Calculated properties

compound	space group	method	volume per atom [Å³ per atom]	measured
CdIn₂S₄	Fd-3m	PBE+D3	23.1	volume 22.48 Å³/atom (diffraction)
Cs₂AgSbCl₆ double perovskite	-	rVV10	30.8	volume 30.32 Å³/atom (213 K, diffraction)
alpha-SrSiO₃	-	rev-vdW-DF2	15.0	volume 14.87 Å³/atom (293 K, diffraction)
Cd3As2	I41/acd	optB88-vdW	26.6	volume 25.36 Å³/atom (100 K, diffraction)